Calculated properties

| Crystal | Space group | Case | experimental value | Theory | Computed band gap [eV] |
|---|---|---|---|---|---|
| Cu1 Ge1 Sb1 Te1 | R3m | at the lattice parameters of CuGeAsTe | - | PBEsol | 0.0 |
| Cd2 S1 Se4 Zn3 | R3m | -4.5% biaxial strain in (11-20), no Poisson relaxation | - | HSE06 | 2.0 |
| Al6 Cu1 | C2/m | - | - | HSE06 | 0.0 |
| ScMoN3 | Ama2 | +4.5% biaxial strain in the (100) plane | - | HSE06 | 1.9 |
| BeCu2SnSe3S | P1 | - | - | HSE06 | 1.4 |
| Ba1 Na2 Si1 Te4 | I-42m | - | - | mBEEF | 1.8 |
| Ag1 Al3 As2 Te2 | P-4m2 | - | - | HSE06 | 1.6 |
| Al1 C1 Nb2 | R-3m | - | Al1 C1 Nb2 (MAX phase, P63/mmc): band gap = 0 eV (a metal, no gap) | PBEsol+DMFT | 0.0 |
| Cl6 In2 Zr1 | P-3m1 | - | - | HSE06 | 3.5 |
| Al3 As1 In1 P3 | Pmm2 | - | - | TASK | 2.3 |
| Ge1 O3 Sr1 | Pm-3m | under an applied pressure of 10 GPa | Ge1 O3 Sr1 (cubic perovskite, Pm-3m) at ambient pressure: band gap = 2.7 eV | HSE06 | 2.7 |
| As2 Au1 Bi2 Hg1 | Pm | - | - | HSE06 | 0.0 |
| Al3 Ba1 Mg1 | I-4m2 | - | - | AM05 | 0.0 |
| MgSrZn2O4 | I-42m | - | - | DD-PBE0 | 3.5 |
| In4 O8 Sn1 | C2/m | - | - | LMBJ | 3.4 |
| beta-Ga2O3 | - | +1.2% (100) biaxial strain | unstrained Ga2O3 (C2/m): band gap = 4.7 eV (approximate value) | HSE06 | 4.1 |
| KSbO2 | C2/c | - | - | BEEF-vdW | 2.1 |
| La2 O6 Pb1 Sr1 | R-3 | - | - | PBEsol | 2.3 |
| Li1 Ni1 Si2 Y1 | I-4m2 | - | - | mBEEF | 0.0 |
| HfVGe | P4/nmm | - | - | HSE06 | 0.0 |
| Au3 P1 S4 | Pmn21 | - | - | optB88-vdW | 1.2 |
| Co5 Mo2 Pt1 | Amm2 | - | - | PBEsol+DMFT | 0.0 |
| Al1 Cu1 | P42/mmc | at the lattice parameters of AgAl | unstrained Al1 Cu1 (body-centered orthorhombic): band gap = 0 eV (metallic, no gap) | HSE06 | 0.0 |
| H6 Ir1 K2 Na1 | Fm-3m | - | - | HSE06 | 3.8 |
| wurtzite BeS | - | +0.75% (11-20) biaxial strain | unstrained BeS (F-43m): band gap = 5.5 eV | GLLB-SC | 5.7 |
| Al1 As1 B1 Ga2 N3 | Pm | - | - | HSE06 | 1.1 |
| Rh2ZnGa | P4/mmm | - | - | HSE06 | 0.0 |
| rocksalt YN | - | [001], [110] shear strain component = +3.6% | unstrained YN (Fm-3m): band gap = 1.5 eV | HSE06 | 1.0 |
| ordered In0.25Al0.75N | P3m1 | +2.4% (0001) biaxial strain | - | LDA | 1.7 |
| O1 Sr1 | P63/mmc | at the lattice parameters of BaO | unstrained O1 Sr1 (Fm-3m): band gap = 5.77 eV | DD-PBE0 | 4.3 |
| F1 Mg1 O4 P1 Sr1 | C2/c | - | - | PBEsol0 | 8.2 |
| Br1 Ga1 H1 | C2/m | - | - | HSE06 | 2.9 |